Computed values

Task: estimate the r2SCAN meta-GGA result for germanium oxide (GeO2) in Pccn.
Answer: theoretical bandgap 3.93 eV
Experiment gives GeO2 (rutile, P42/mnm) a band gap of 4.6 eV (single crystal, spectroscopic ellipsometry).

Q: What does DFT (PBEsol) give for As1 Bi1 K6 in P4/mmm?
A: The enthalpy of formation is -0.32 eV/atom.